First-principles data

compound, symmetry, case, method, remark, net magnetic moment μ [μ_B/atom], measured
CoIr2, "P-3m1, trigonal", (0001) in-plane biaxial strain of +1%, GGA-PBEsol, doubtful, 0.54, -
Ba2FeTaO6, P4/mmm, -, GGA-PBE, not the ground state, 0.43, -
PdPt2Ni2, "Imm2, orthorhombic", -, GGA-PBE, -, 0.51, -
CoNi2Fe3, "P3m1, trigonal", -, vdW-DF-C09, -, 1.77, -
Mn2Fe2PtNi3, Amm2, -, GGA-PBE, -, 1.77, -
cubic perovskite barium ruthenate, -, +2% axial strain in the [111] direction, GGA-PBEsol, doubtful, 0.24, "unstrained BaRuO3 (3C cubic perovskite, Pm-3m): saturation moment per atom 0.16 μB"
Na4CuPdF8, "P-1, triclinic", (100) in-plane biaxial strain of +0.8%, HSE, -, 0.07, -
lithium manganese orthosilicate, "Fmm2, orthorhombic", -, GGA-PBEsol, -, 0.00, -
Cu2Co2N, "P4/mmm, tetragonal", -, GGA-PBE, -, 0.58, -
nickel, "Fm-3m, cubic", -, GGA-PBE, -, 0.64, saturation moment per atom 0.6 μB (fcc)
FeCoNi2, "Fm-3m, cubic", -, GGA-PBE, -, 1.42, -
NiBF5, P4/n, -, r²SCAN, -, 0.00, -